At the PBE+D3(BJ) level, an atomically thin sheet of ordered MoS₁.₅Te₀.₅ [Cm, monoclinic] (1 layer) shows an electron band mass of 0.89 m_0.

At the LDA level, an atomically thin sheet of ReSSe [P3̄m1, trigonal] (4 layers) shows a density of states within about 0.2 eV of the Fermi energy of 0.604 states/eV per atom.

According to SevenNet-0 (machine-learned potential), CaBaHf₂O₆ [Amm2, orthorhombic] has an enthalpy of formation of -3.37 eV per atom.

When Pt2Si (I4/mmm) is measured, the work function is 5.17 eV (photoemission in ultrahigh vacuum). According to PBEsol, the (100) surface of Pt2Si [I4/mmm] (7.9 Å film) has a WF of 5.30 eV.

Experiment gives TiO2 (anatase, I41/amd) a mean surface energy of 0.74 J/m² (anhydrous surface). At the PBEsol level, the (110) face of anatase TiO₂ [I4₁/amd, tetragonal] (4.0 Å film) shows a surface energy γ of 1.59 J m-2.

According to PBE+D3(BJ), VHfTaSe6 [R3] has a net magnetization of 0.19 μ_B/atom.

According to PBEsol, the (110) surface of BaZnF4 [Cmc21] (8.0 Å film) has an ionization energy of 6.18 eV.

According to PBEsol, the (010) surface of Ga2AlAs3 [Imm2] (6.0 Å film) has a surface energy γ of 0.72 J m-2.

According to CHGNet 0.3.0 (machine-learned potential), the (100) face of Sc₃CoC₄ [Immm, orthorhombic] (8.5 Å film) has a surface energy γ of 1.22 J m-2.

According to PW91, CdHgZnSe₃ [P3m1, trigonal] (remark: doubtful: it includes the strain energy of another functional's geometry) has an enthalpy of formation of -0.50 eV per atom.

According to optB86b-vdW, a (311)-cut slab of Al (about 11 Å thick, with Ag for the outermost Al) has a WF of 4.45 eV.

At the BLYP level, the V_W⁰ defect in TaW [Pm3̄m, cubic] (32-atom cell, W-rich) (remark: doubtful: it includes the strain energy of another functional's geometry) shows a formation energy E_f of 2.40 eV.

According to PBE, a neutral Ta vacancy (site 2 of 2) in HfTa4C5 [Immm] (30-atom cell) has an average displacement of first-nearest-neighbor atoms away from the defect site of 0.073 angstrom and a largest atomic shift in the host crystal of 0.091 angstrom.

According to PBEsol, the (100) face of ordered Hf₀.₅Zr₀.₅O₂ [P2₁, monoclinic] (5.0 Å film) has a mean distance to the closest neighbouring atom of 1.998 angstrom, a film thickness measured between the outermost atomic centers of 4.187 angstrom and a separation of the closest pair of atoms of 1.949 angstrom.

According to revTPSS, In substituting for Si (next to 4 Mo, 5 Si and 1 Ta) in TaWMo2Si8 [Pmmm] (6.25% In) has a density of states within about 0.4 eV of the Fermi energy of 0.252 states/eV per atom.

At the PBE level, the Nᵢ⁰ defect in ordered PtGe₀.₃₇₅Si₀.₆₂₅ [Pm, monoclinic] (32-atom cell, from the pure elements) shows a formation energy E_f of 2.09 eV.

According to PBE, the V_Al⁰ defect in Ga₂AlP₂As [P3m1, trigonal] (24-atom cell) has a calculated largest spacing between adjacent energy levels near the Fermi level of 1.129 eV and a calculated electronic gap between occupied and empty levels of 0.000 eV.

According to LDA, a (100)-cut slab of Co₄Pd₃ (about 10 Å thick ({211} on the underlying cubic axes), with Pt for the outermost Pd) has a net magnetization of 1.17 μ_B/atom.

At the PBE level, the (010) face of TaAl [Cmmm, orthorhombic] (19.0 Å film) shows a density of states within about 0.2 eV of the Fermi energy of 0.545 states/eV per atom.

At the MACE-MPA-0 (machine-learned potential) level, the In_Cr defect in WMo₂CrN₄ [P3̄m1, trigonal] (1 in 4) shows a substitutional energy of 2.86 eV.

At the PBE level, KMg₄AsO₃ [P6̄m2, hexagonal] shows an enthalpy of formation of -1.69 eV per atom.

At the PBEsol level, the V_O⁰ defect (site 1 of 6) in ordered Mg₀.₅Zn₀.₅O [P3m1, trigonal] (48-atom cell, from the pure elements) shows a formation energy E_f of 6.68 eV.

At the PBE level, Al₂GaB₃N₃P₃ [P31m, trigonal] shows a directionally averaged hole effective mass (harmonic mean) of 0.412 m_0, a GH of 116.3 GPa, a Hill Young's modulus EH of 281.2 GPa, a Γ-point frequency of the computational cell's topmost phonon branch of 839.4 cm-1 and an AlBNP–GaBNP mixing energy (P3m1 endmembers as reference) of -0.340 meV atom⁻¹.

According to PBEsol, the (11-20) surface of SnGe2 [P3m1] (8.5 Å film, hydrogen-capped) has a distance between the slab's top and bottom atomic planes, not counting H of 6.452 angstrom and a d_min (non-H atoms only) of 2.439 angstrom.

At the PET-OMat-S (machine-learned potential) level, Ti₆AlTlN₂ [Fm3̄m, cubic] shows a volume of 14.5 Å3/atom.

According to rVV10, the V_Pb⁰ defect (next to 4 S and 2 Te) in ordered PbS₀.₈Te₀.₂ [I4/m, tetragonal] (30-atom cell, from the pure elements) (remark: doubtful: it includes the strain energy of another functional's geometry) has a formation energy E_f of 1.44 eV.

At the GLLB-SC level, the (010) face of sinoite (Si₂N₂O) (8.3 Å film) shows a calculated bandgap energy of 5.86 eV.

According to PET-OMat-S (machine-learned potential), CrFe₄ [C2/m, monoclinic] has a volume of 11.4 Å3/atom.

According to PBEsol, the Ge_Al defect in RuAl [P4/mmm, tetragonal] (under -2.4% of biaxial strain in the (001) plane, 1 in 16) has a substitutional energy of 0.30 eV.

In experiments on SnO (P4/nmm), the electron affinity is 3.8 eV (printed film about 4 nm thick, UPS). At the LDA level, a sheet of α-SnO [P4/nmm] (4 layers) shows an EA of 4.07 eV.

At the PBEsol level, the (110) surface of SnWO4 [I41md] (9.5 Å film) (remark: doubtful: the cell isn't fully relaxed) shows a surface energy γ of -0.32 J m-2.

At the PBEsol level, a (010)-cut slab of InSn (about 10 Å thick ({110} on the underlying cubic axes), with Tl for the outermost In) shows a WF of 3.85 eV.